Computed values

Al$_7$P$_4$Sb$_3$ (R3), -1% equibiaxial strain in (11$\bar{2}$0) by DFT (r2SCAN) → calculated minimum vertical band gap 1.841 eV
Mg$_3$Te$_4$Y (Cmmm) by rMS-RPBEl → atomic volume 28.0 Å3/atom
carbon dioxide (P4$_2$/mnm) by rVV10 (remark: doubtful) → directional harmonic mean hole mass ⟨1/m$_h$*⟩⁻¹ 3.227 m₀
AlCa$_2$NbO$_6$ (Fm$\bar{3}$m) by hybrid DFT (HSE06) → calculated minimum vertical band gap 4.612 eV, Voigt–Reuss–Hill shear modulus 114.3 GPa, modulus of elasticity (Hill average) 286.3 GPa, stiffness matrix element C11 344.0 GPa, stiffness matrix element C12 117.1 GPa, stiffness matrix element C44 114.9 GPa
CoIn$_6$ (P4/mmm), +2% [100] uniaxial strain by HISS → electronic density of states near the Fermi level (within about 0.2 eV) 0.445 states/eV per atom, elastic strain energy 1.997 meV per atom, uniaxial normal stress (compression negative) 1.404 GPa
As$_4$La$_5$Sb (I4/mmm) by DFT (PBEsol) → electronic density of states near the Fermi level (within about 0.2 eV) 0.104 states/eV per atom
sphalerite-type cadmium(II) selenide, +1.6% equibiaxial strain in (110) by DFT (PBEsol) → atomic volume 28.5 Å3/atom [expt.: unstrained CdSe (P63mc): volume = 28.05 Å³/atom (diffraction)]
CuO$_3$Y (Pm$\bar{3}$m) by DFT (LDA) → atomic volume 10.1 Å3/atom